1. Mg6SeTe5 (P3m1, #156), +1.8% shear strain between [1-100] and [0001]: HSEsol calculated smallest direct gap 2.713 eV
2. cubic BaSnO3: hybrid DFT (HSE06) calculated smallest direct gap 2.513 eV; vs expt.: smallest direct gap 3.1 eV (cubic perovskite, single crystal, optical transmission)
3. ordered Hf0.5Zr0.5GeO4 (P2, #3), on the lattice of HfZrTi2O8: r2SCAN0 calculated smallest direct gap 5.973 eV
4. La3AgAu2O6 (C2/m, #12): PBEsol0 calculated smallest direct gap 4.553 eV